Benchmark for C7H11CuI2N2 (C2/m)

Volume
- calculated, r²SCAN+rVV10: 11.64 Å³/atom
- expt.: 12.62 Å³/atom (296 K, diffraction)